compound	symmetry	case	expt.	theory	result
wurtzite boron phosphide	P63mc	-3.6% axial strain in the [0001] direction	BP (F-43m): smallest direct gap 4.25 eV (film, photo- and electroreflectance)	GW (G0W0@r²SCAN)	calculated smallest direct gap 3.511 eV
Sc2InAlN4	P2/m	-	-	DFT-PBEsol	electron effective mass 0.49 m_e
Hf2Al intermetallic	P-62m	-	-	r²SCAN+rVV10	volume 20.0 Å³/atom
BrInO4Sb2	P4/mmm	-	-	MACE-MPA-0 (machine-learned potential)	elastic constant C44 17.02 GPa; Poisson's ratio (Hill average) 0.286; longitudinal speed of sound in a polycrystal 4.229 km/s; transverse speed of sound in a polycrystal 2.317 km/s; elastic Debye temperature 304.9 K